Simulation summary

With PET-OMat-S (machine-learned potential), we obtain for trigonal Ni<sub>2</sub>Sn<sub>3</sub> (#164) an elastic tensor component C<sub>44</sub> of 3.67 GPa, a Γ-point frequency of the computational cell's topmost phonon branch of 167.6 cm^-1, a Poisson's ratio (Voigt–Reuss–Hill average) of 0.439, a polycrystalline P-wave velocity of 3.387 km s⁻¹, a transverse wave speed c<sub>T</sub> in a polycrystalline solid of 1.116 km s⁻¹ and a θ<sub>D</sub> from the mean sound velocity of 140.6 K.

Calculations on CaSn2Se3 (P-3m1) with PET-MAD-S 1.6 (machine-learned potential) yield an elastic tensor component C<sub>44</sub> of 41.66 GPa, a Poisson's ratio (Voigt–Reuss–Hill average) of 0.267, a polycrystalline P-wave velocity of 4.141 km s⁻¹, a transverse wave speed c<sub>T</sub> in a polycrystalline solid of 2.335 km s⁻¹ and a θ<sub>D</sub> from the mean sound velocity of 256.9 K.

With PET-OMat-S (machine-learned potential), we obtain for trigonal LaAgCdP<sub>2</sub> (#156) an elastic tensor component C<sub>44</sub> of 24.93 GPa, a Poisson's ratio (Voigt–Reuss–Hill average) of 0.290, a polycrystalline P-wave velocity of 4.369 km s⁻¹, a transverse wave speed c<sub>T</sub> in a polycrystalline solid of 2.375 km s⁻¹ and a θ<sub>D</sub> from the mean sound velocity of 278.5 K.

With MACE-MPA-0 (machine-learned potential), we obtain for the Ta-Mo-Cu-Ni compound TaMoCu3Ni3 (P-6m2, hexagonal) (1:1 superlattice) an elastic tensor component C<sub>44</sub> of 58.71 GPa, a Γ-point frequency of the computational cell's topmost phonon branch of 225.8 cm^-1, a Poisson's ratio (Voigt–Reuss–Hill average) of 0.352, a polycrystalline P-wave velocity of 4.914 km s⁻¹, a transverse wave speed c<sub>T</sub> in a polycrystalline solid of 2.349 km s⁻¹ and a θ<sub>D</sub> from the mean sound velocity of 337.0 K.

Calculations on RhIn2 (P4/mmm) with SevenNet-0 (machine-learned potential) yield an elastic tensor component C<sub>44</sub> of 11.95 GPa, a Poisson's ratio (Voigt–Reuss–Hill average) of 0.407, a polycrystalline P-wave velocity of 3.680 km s⁻¹, a transverse wave speed c<sub>T</sub> in a polycrystalline solid of 1.459 km s⁻¹ and a θ<sub>D</sub> from the mean sound velocity of 176.3 K.

Calculations on hexagonal Zr<sub>6</sub>FeSe<sub>2</sub> (#189) with MACE-MPA-0 (machine-learned potential) yield an elastic tensor component C<sub>44</sub> of 69.81 GPa, a Γ-point frequency of the computational cell's topmost phonon branch of 189.8 cm^-1, a Poisson's ratio (Voigt–Reuss–Hill average) of 0.336, a polycrystalline P-wave velocity of 5.503 km s⁻¹, a transverse wave speed c<sub>T</sub> in a polycrystalline solid of 2.732 km s⁻¹ and a θ<sub>D</sub> from the mean sound velocity of 340.3 K.

Calculations on tetragonal SnS<sub>2</sub> (#122) with PBEsol yield an elastic tensor component C<sub>44</sub> of 15.06 GPa, a Poisson's ratio (Voigt–Reuss–Hill average) of 0.254, a polycrystalline P-wave velocity of 2.443 km s⁻¹, a transverse wave speed c<sub>T</sub> in a polycrystalline solid of 1.402 km s⁻¹ and a θ<sub>D</sub> from the mean sound velocity of 153.6 K.

When SrO (Fm-3m) is measured, the transverse speed of sound is 3.49 km/s (240 K, Hill average of single-crystal elastic constants). When SrO (cubic, Fm-3m) is measured, the Poisson's ratio is 0.21 (polycrystal, 293 K). When SrO (rock salt, Fm-3m) is measured, the longitudinal speed of sound is 5.77 km/s (polycrystal) and the Debye temperature is 437.8 K (298 K, from elastic constants, Hill average of single-crystal elastic constants, ultrasonic pulse). With WC, we obtain for hexagonal SrO (#194) an elastic tensor component C<sub>44</sub> of 40.55 GPa, a Poisson's ratio (Voigt–Reuss–Hill average) of 0.271, a polycrystalline P-wave velocity of 5.600 km s⁻¹, a transverse wave speed c<sub>T</sub> in a polycrystalline solid of 3.140 km s⁻¹ and a θ<sub>D</sub> from the mean sound velocity of 408.8 K.

Calculations on tetragonal Cr<sub>4</sub>Ga (#87) with PET-OMat-S (machine-learned potential) yield an elastic tensor component C<sub>44</sub> of 107.5 GPa, a Poisson's ratio (Voigt–Reuss–Hill average) of 0.289, a polycrystalline P-wave velocity of 6.512 km s⁻¹, a transverse wave speed c<sub>T</sub> in a polycrystalline solid of 3.549 km s⁻¹ and a θ<sub>D</sub> from the mean sound velocity of 514.0 K.

Calculations on GeSe2 (I-42d) with r²SCAN yield an elastic tensor component C<sub>44</sub> of 23.13 GPa, a Poisson's ratio (Voigt–Reuss–Hill average) of 0.233, a polycrystalline P-wave velocity of 2.860 km s⁻¹, a transverse wave speed c<sub>T</sub> in a polycrystalline solid of 1.688 km s⁻¹ and a θ<sub>D</sub> from the mean sound velocity of 183.1 K.

With LDA, we obtain for cubic MnRhCoAl (#216) an elastic tensor component C<sub>44</sub> of 143.4 GPa, a Γ-point frequency of the computational cell's topmost phonon branch of 335.7 cm^-1, a maximum spin magnetic moment on a single atom of 2.901 μB, a magnetocrystalline anisotropy energy (positive for an easy axis) of 0.000 meV/atom, a K<sub>u</sub> of 0.000 MJ/m³ and an atomic orbital magnetic moment (most magnetic element) of 0.031 μB.

Calculations on tetragonal MgAs<sub>2</sub> (#98) with LDA yield an elastic tensor component C<sub>44</sub> of 25.38 GPa and a Poisson's ratio (Voigt–Reuss–Hill average) of 0.327.

With PBEsol+D3(BJ), we obtain for hexagonal BaCuSb (#194) an elastic tensor component C<sub>44</sub> of 40.74 GPa, a Poisson's ratio (Voigt–Reuss–Hill average) of 0.231, a polycrystalline P-wave velocity of 4.041 km s⁻¹, a transverse wave speed c<sub>T</sub> in a polycrystalline solid of 2.391 km s⁻¹ and a θ<sub>D</sub> from the mean sound velocity of 262.9 K.

Calculations on Sc4AuCu2Cd (R-3m) with SevenNet-0 (machine-learned potential) yield an elastic tensor component C<sub>44</sub> of 10.67 GPa, a Γ-point frequency of the computational cell's topmost phonon branch of 183.1 cm^-1, a Poisson's ratio (Voigt–Reuss–Hill average) of 0.433, a polycrystalline P-wave velocity of 3.900 km s⁻¹, a transverse wave speed c<sub>T</sub> in a polycrystalline solid of 1.339 km s⁻¹ and a θ<sub>D</sub> from the mean sound velocity of 169.2 K.

With PET-MAD-S 1.6 (machine-learned potential), we obtain for ordered PbS0.25Se0.25Te0.5 (R-3m) an elastic tensor component C<sub>44</sub> of 36.80 GPa, a Poisson's ratio (Voigt–Reuss–Hill average) of 0.281, a polycrystalline P-wave velocity of 3.096 km s⁻¹, a transverse wave speed c<sub>T</sub> in a polycrystalline solid of 1.708 km s⁻¹ and a θ<sub>D</sub> from the mean sound velocity of 179.3 K.

With HSE12, we obtain for SrLiP (P-6m2) an elastic tensor component C<sub>44</sub> of 21.33 GPa, a Poisson's ratio (Voigt–Reuss–Hill average) of 0.213, a polycrystalline P-wave velocity of 5.374 km s⁻¹, a transverse wave speed c<sub>T</sub> in a polycrystalline solid of 3.245 km s⁻¹ and a θ<sub>D</sub> from the mean sound velocity of 379.5 K.

With PET-OMat-S (machine-learned potential), we obtain for trigonal YHf<sub>2</sub>C<sub>3</sub> (#164) an elastic tensor component C<sub>44</sub> of 131.1 GPa, a Γ-point frequency of the computational cell's topmost phonon branch of 586.6 cm^-1, a Poisson's ratio (Voigt–Reuss–Hill average) of 0.233, a polycrystalline P-wave velocity of 5.992 km s⁻¹, a transverse wave speed c<sub>T</sub> in a polycrystalline solid of 3.535 km s⁻¹ and a θ<sub>D</sub> from the mean sound velocity of 488.3 K.

In the lab, Y2O3 (Ia-3) shows a Poisson's ratio of 0.299 (polycrystal, 293 K) and a transverse speed of sound of 3.67 km/s (polycrystal, 99.99% dense, ultrasonic pulse-echo). In the lab, Y2O3 (bixbyite, Ia-3) shows a Debye temperature of 460 K. In the lab, Y2O3 (cubic, Ia-3) shows a longitudinal speed of sound of 6.66 km/s (polycrystal, 298 K, resonance). With BLYP, we obtain for hexagonal Y<sub>2</sub>O<sub>3</sub> (#164) an elastic tensor component C<sub>44</sub> of 69.91 GPa, a Poisson's ratio (Voigt–Reuss–Hill average) of 0.364, a polycrystalline P-wave velocity of 5.891 km s⁻¹, a transverse wave speed c<sub>T</sub> in a polycrystalline solid of 2.721 km s⁻¹ and a θ<sub>D</sub> from the mean sound velocity of 376.0 K.

Calculations on rhombohedral Cu<sub>2</sub>InGaO<sub>4</sub> (#166) (1 + 1 superlattice) with SevenNet-0 (machine-learned potential) yield an elastic tensor component C<sub>44</sub> of 13.57 GPa, a Poisson's ratio (Voigt–Reuss–Hill average) of 0.395, a polycrystalline P-wave velocity of 5.429 km s⁻¹, a transverse wave speed c<sub>T</sub> in a polycrystalline solid of 2.263 km s⁻¹ and a θ<sub>D</sub> from the mean sound velocity of 325.9 K.

With PET-OMat-S (machine-learned potential), we obtain for rhombohedral Sc<sub>2</sub>GeTe (#166) an elastic tensor component C<sub>44</sub> of 49.66 GPa, a Poisson's ratio (Voigt–Reuss–Hill average) of 0.252, a polycrystalline P-wave velocity of 4.700 km s⁻¹, a transverse wave speed c<sub>T</sub> in a polycrystalline solid of 2.706 km s⁻¹ and a θ<sub>D</sub> from the mean sound velocity of 312.4 K.

With PET-OMat-S (machine-learned potential), we obtain for Na2SrSeS (P-3m1) (2 + 2 superlattice) an elastic tensor component C<sub>44</sub> of 23.57 GPa, a Poisson's ratio (Voigt–Reuss–Hill average) of 0.247, a polycrystalline P-wave velocity of 4.439 km s⁻¹, a transverse wave speed c<sub>T</sub> in a polycrystalline solid of 2.574 km s⁻¹ and a θ<sub>D</sub> from the mean sound velocity of 284.6 K.

Calculations on Heusler FeCo<sub>2</sub>Ge (#225) with PBEsol yield an elastic tensor component C<sub>44</sub> of 122.8 GPa, a maximum spin magnetic moment on a single atom of 2.792 μB, a Poisson's ratio (Voigt–Reuss–Hill average) of 0.348, a polycrystalline P-wave velocity of 5.769 km s⁻¹, a transverse wave speed c<sub>T</sub> in a polycrystalline solid of 2.784 km s⁻¹ and a θ<sub>D</sub> from the mean sound velocity of 415.6 K.

With MACE-MPA-0 (machine-learned potential), we obtain for tetragonal Fe<sub>4</sub>MnCoPt<sub>4</sub>Ni<sub>2</sub> (#99) (1 + 1 superlattice) an elastic tensor component C<sub>44</sub> of 117.7 GPa, a Poisson's ratio (Voigt–Reuss–Hill average) of 0.306, a polycrystalline P-wave velocity of 5.029 km s⁻¹, a transverse wave speed c<sub>T</sub> in a polycrystalline solid of 2.657 km s⁻¹ and a θ<sub>D</sub> from the mean sound velocity of 372.5 K.

With PET-OMAD-S (machine-learned potential), we obtain for rhombohedral RbScSe<sub>2</sub> (#160) an elastic tensor component C<sub>44</sub> of 23.94 GPa, a Γ-point frequency of the computational cell's topmost phonon branch of 271.2 cm^-1, a Poisson's ratio (Voigt–Reuss–Hill average) of 0.257, a polycrystalline P-wave velocity of 4.052 km s⁻¹, a transverse wave speed c<sub>T</sub> in a polycrystalline solid of 2.318 km s⁻¹ and a θ<sub>D</sub> from the mean sound velocity of 256.4 K.